When Na2SeO4 (Fddd) is measured, the formation enthalpy is -1066 kJ/mol (powder). Calculations on Na2SeO4 (Fddd) with r²SCAN+D3(BJ)-ATM (remark: doubtful: it includes the strain energy of another functional's geometry) yield a formation energy per atom of -1.52 eV per atom.
Calculations on NiZnInSb (P3m1, no. 156) with DFT (PBE) yield a formation energy per atom of -0.13 eV per atom.
Calculations on HfCoNiSi2 (P4/nmm) with DFT (r2SCAN) yield a formation energy per atom of -0.75 eV per atom.
Calculations on W14TaMo (I-42m, no. 121) with PET-OMAD-S (machine-learned potential) yield a formation energy per atom of 0.09 eV per atom.